When Cu4GaAsO8 (I-4m2) is calculated with PET-OMat-S (machine-learned potential), the bulk modulus K is 81 GPa. We ran SCAN on NbLiO$_{3}$ (C2/m, No. 12) (+1.6% uniaxial strain along [100]) (remark: doubtful) and found that its electron effective mass is 2.55 m₀. We ran DFT (PBE) on HfTaC2 (P2/m) (on the lattice of TiTaC2) and found that its average nearest-neighbour interatomic distance is 2.190 Å and its mean bond length between the Hf site and its 6 nearest neighbours is 2.224 Å. We ran GFN1-xTB (tight binding) on GeSi$_{5}$N$_{8}$ (R$\bar{3}$m, No. 166) (-0.75% biaxial strain in the (0001) plane) and found that its computed energy band gap is 2.25 eV. We ran DFT (PBEsol) on PbLi (P$\bar{6}$m2, No. 187) and found that its lowest ω$_{opt}$(Γ) (< 0 if imaginary) is 176.5 cm⁻¹. When W$_{2}$S$_{3}$Se (P$\bar{3}$m1, No. 164) is calculated with DFT (LDA) (remark: doubtful: it includes the strain energy of another functional's geometry), the relative energy vs. P3m1 ordering is 1.075 meV atom⁻¹. We ran PW91 on hexagonal FeInO$_{3}$ and found that its cell volume per atom is 12.3 Å³/atom. Experimentally, it has a volume of 11.67 Å³/atom (296 K, diffraction). We ran HSE06@PBE on BiLa$_{3}$O$_{4}$Cl$_{4}$ (I4mm, No. 107) and found that its computed energy band gap is 5.24 eV. When TaP (I4$_{1}$md, No. 109) (-4.5% uniaxial strain along [100]) is calculated with DFT (LDA), the lowest ω$_{opt}$(Γ) (< 0 if imaginary) is 143.9 cm⁻¹. When zinc-blende ZnS (F-43m) is calculated with DFT (PBE), the computed energy band gap is 2.01 eV. Experiment gives it a band gap of 3.6 eV (sphalerite, at Γ). When NbHf$_{2}$TiO$_{8}$ (Cmm2, No. 35) (+4.5% shear strain between [001] and [100]) is calculated with SevenNet-l3i5 (machine-learned potential), the energy difference ΔE with respect to the unstrained lattice is 5.473 meV atom⁻¹ and the shear component of the stress tensor is 3.216 GPa. We ran PBE+U on MnBi$_{2}$PdO$_{6}$ (C2/c, No. 15) and found that its net magnetization is 0.00 μ_B/atom. We ran DFT (PBEsol) on CuTa (P$\bar{6}$m2, No. 187) and found that its cell volume per atom is 15.0 Å³/atom. We ran GFN1-xTB (tight binding) on TiO$_{2}$ (P6$_{2}$22, No. 180) (+3% shear strain between [1-100] and [11-20]) and found that its energy difference ΔE with respect to the unstrained lattice is 0.914 meV atom⁻¹ and its shear component of the stress tensor is 0.575 GPa. We ran DFT (PBE) on NbTaLi$_{2}$O$_{6}$ (R$\bar{3}$, No. 148) and found that its computed energy band gap is 2.88 eV. We ran MACE-MPA-0 (machine-learned potential) on Zn$_{2}$MgO$_{3}$ (Cm, No. 8) (-1% uniaxial strain along [010]) and found that its energy difference ΔE with respect to the unstrained lattice is 0.476 meV atom⁻¹ and its σ (uniaxial, tension positive) is -1.244 GPa. When AlLiZn (P4mm, No. 99) is calculated with DFT (PBE), the ΔE$_{f}$ is 0.00 eV atom⁻¹. We ran PBE0@PBE on Zr$_{2}$GeSiO$_{8}$ (P$\bar{4}$m2, No. 115) (+3% biaxial strain in the (100) plane) and found that its computed energy band gap is 6.95 eV. We ran hybrid DFT (HSE06) on Ti$_{2}$HfS$_{5}$Se (P3m1, No. 156) (on the lattice of HfZr2S5Se) and found that its computed minimum direct band gap is 0.735 eV. When Hg2PCl (P3m1) is calculated with PBE+D3, the density of states N(E) averaged over approximately E$_{F}$ ± 0.2 eV is 0.161 states/eV per atom. When W$_{2}$CsS$_{6}$ (Fd$\bar{3}$m, No. 227) is calculated with PW91 (remark: doubtful: it includes the strain energy of another functional's geometry), the ΔE$_{f}$ is -0.48 eV atom⁻¹. When Al$_{4}$SbAs$_{3}$ (P3m1, No. 156) is calculated with PET-OMat-S (machine-learned potential), the isotropic shear modulus μ (Hill approximation) is 34.39 GPa, the E$_{VRH}$ is 86.61 GPa, the elastic stiffness constant C$_{11}$ is 107.3 GPa, the elastic stiffness constant C$_{12}$ is 38.04 GPa, the elastic stiffness constant C$_{13}$ is 30.72 GPa and the elastic stiffness constant C$_{33}$ is 126.2 GPa. We ran DFT (PBE) on Al$_{2}$InPAs$_{2}$ (Imm2, No. 44) (-1.2% biaxial strain in the (010) plane) (remark: without LO-TO splitting) and found that its maximum zone-center phonon frequency (no LO-TO splitting) is 419 cm⁻¹. We ran PET-OMat-S+D3(BJ) (machine-learned potential) on beta-MgCl2 (P-3m1) (+1.5% biaxial strain in the (0001) plane) and found that its cell volume per atom is 22.4 Å³/atom. Measurements on unstrained MgCl2 (P-3m1) find a volume of 22.68 Å³/atom (diffraction). When NbVN2 (Pmm2) is calculated with DFT (PBE), the density of states N(E) averaged over approximately E$_{F}$ ± 0.4 eV is 0.186 states/eV per atom. We ran DFT (PBE) on ReCd$_{2}$C$_{2}$ (Imm2, No. 44) and found that its density of states N(E) averaged over approximately E$_{F}$ ± 0.2 eV is 0.386 states/eV per atom. When GeSe$_{2}$ (I$\bar{4}$2d, No. 122) (+4.5% uniaxial strain along [001], other dimensions held) is calculated with hybrid DFT (HSE06), the computed energy band gap is 2.54 eV. When unstrained GeSe2 (amorphous) is measured, the optical gap is 2.18 eV (298 K, Tauc gap). When Mg$_{3}$SeTe$_{2}$ (P3m1, No. 156) is calculated with DFT (PBE), the mass per unit volume is 3.542 g/cc, the average nearest-neighbour interatomic distance is 2.702 Å, the unit cell dimension a is 4.477 Å, the lattice parameter c is 10.99 Å and the mean bond length between the Mg site and its 4 nearest neighbours is 2.746 Å. We ran rev-vdW-DF2 on VInP₂Cl₂ (#6) (+0.5% biaxial strain in the (100) plane) and found that its longest Cl bond length in the first coordination shell is 2.529 Å and its out-of-plane strain normal to (100) is -0.724 %. When AlScO$_{3}$ (R32, No. 155) is calculated with DFT (r2SCAN) (remark: doubtful), the orientationally averaged effective hole mass (harmonic average) is 1.732 m₀. We ran MACE-MPA-0 (machine-learned potential) on GaInNAs (P3m1, No. 156) (remark: without LO-TO splitting) and found that its maximum zone-center phonon frequency (no LO-TO splitting) is 430 cm⁻¹. We ran PBE+U on Fe$_{17}$Gd$_{2}$C (C2/m, No. 12) and found that its ΔE$_{f}$ is -0.03 eV atom⁻¹.